Calculated properties

Formula & Space group & System & Method & Remark & Result & observed \\
\hline
BiSBr & #11 & -0.8% biaxial strain in the (100) plane & evGW@r²SCAN & - & theoretical lowest direct bandgap 3.151 eV & BiSBr (Pnma): smallest direct gap 2.03 eV (film, photothermal deflection spectroscopy) \\
Ga$_{4}$P$_{3}$As & #156 & +0.5% biaxial strain in the (11-20) plane & GFN1-xTB (tight binding) & - & strain energy 0.475 meV atom⁻¹; mean biaxial stress (tension positive) 0.668 GPa & - \\
zincite (ZnO) & - & -1% biaxial strain in the (10-10) plane & PBEsol+U & without LO-TO splitting & highest Γ-point phonon frequency 561 cm-1 & unstrained ZnO (P63mc): highest zone-centre phonon 551.7 cm⁻¹ (single crystal, 10 K, inelastic neutron scattering) \\
TiNb$_{2}$CN$_{2}$ & #8 & - & DFT (PBEsol) & - & ΔH$_{f}$ -1.0 eV atom⁻¹ & - \\
Ca3W2P6 & I4/mmm & - & r2SCAN meta-GGA & - & electronic density of states near the Fermi level (within about 0.4 eV) 0.478 states/eV per atom & - \\
Co$_{2}$AlSi$_{2}$ & #164 & +3% biaxial strain in the (0001) plane, other dimensions held & PET-OMat-S (machine-learned potential) & - & strain energy 23.99 meV atom⁻¹; mean biaxial stress (tension positive) 9.474 GPa & - \\
KRb2TeF & P4/mmm & - & PBEsol+D3 & - & theoretical lowest direct bandgap 2.131 eV & - \\
Pt$_{2}$GeSi & #31 & on the lattice of Ni2GeSi & r2SCAN meta-GGA & - & electron-phonon coupling constant λ 0.298; mean free path of electrons at room temperature 13.52 nm & - \\
La$_{2}$IrNi$_{2}$ & #71 & - & vdW-DF-C09 & - & electronic density of states near the Fermi level (within about 0.2 eV) 0.864 states/eV per atom & - \\
ZrGa$_{2}$In & #123 & - & DFT-LDA & doubtful & mean Fermi velocity ⟨v$_{F}$⟩ 6.423 10⁵ m/s & - \\
Mg$_{2}$AlNbO$_{6}$ & #87 & - & MACE-MPA-0 (machine-learned potential) & without LO-TO splitting & highest Γ-point phonon frequency 892 cm-1 & - \\
Sc3NiGa2Al3 & P-62m & - & DFT (PBEsol) & - & resistivity ρ at 300 K 29 μΩ-cm & - \\
ScGa$_{2}$AlN$_{4}$ & #65 & - & r2SCAN meta-GGA & - & ΔH$_{f}$ -1.0 eV atom⁻¹ & - \\
GaAl6P4As3 & R3m & +2% biaxial strain in the (11-20) plane, other dimensions held & GFN1-xTB (tight binding) & - & strain energy 8.251 meV atom⁻¹; mean biaxial stress (tension positive) 2.901 GPa & - \\
HgZn$_{3}$S$_{3}$Te & #160 & - & rev-vdW-DF2 & doubtful: it includes the strain energy of another functional's geometry & ΔH$_{f}$ -0.6 eV atom⁻¹ & - \\
VPt & P4/mmm & +1% biaxial strain in the (001) plane & HSE12s+SOC & - & atomic volume 14 A^3/atom & unstrained VPt (P4/mmm): volume 14.08 Å³/atom (diffraction) \\
HgMg4S5 & I-4m2 & - & DFT (PBEsol) & - & K$_{0}$ 58 GPa & - \\
Ag2MgHgF6 & R-3 & - & r²SCAN+SOC & - & ΔH$_{f}$ -2.1 eV atom⁻¹ & - \\
BaCd$_{2}$C$_{3}$N$_{6}$ & #12 & - & DFT-LDA & doubtful: it includes the strain energy of another functional's geometry & energy relative to the composition-weighted average of CdCN$_{2}$ and BaCN$_{2}$ in their R-3m forms 6.946 meV atom⁻¹ & - \\
Sc$_{3}$Zr & #187 & - & DFT (PBEsol) & - & cell length a 3.252 angstrom; lattice parameter c 10.15 angstrom; density 4.037 g/cc; ⟨d$_{NN}$⟩ 3.140 angstrom & - \\
CsRbPdH$_{4}$ & #47 & - & HSE06 hybrid DFT & - & atomic volume 23 A^3/atom & - \\
Nb2PdSi2 & Immm & - & r²SCAN-L & - & electronic density of states near the Fermi level (within about 0.2 eV) 0.339 states/eV per atom & - \\
wurtzite CdSe & - & +2% biaxial strain in the (10-10) plane, other dimensions held & DFT (PBEsol) & - & strain energy 7.740 meV atom⁻¹; mean biaxial stress (tension positive) 2.114 GPa & - \\
Tl3OCl & C2/m & - & rVV10 & - & elastic Debye temperature θ$_{D}$ 112.5 K & - \\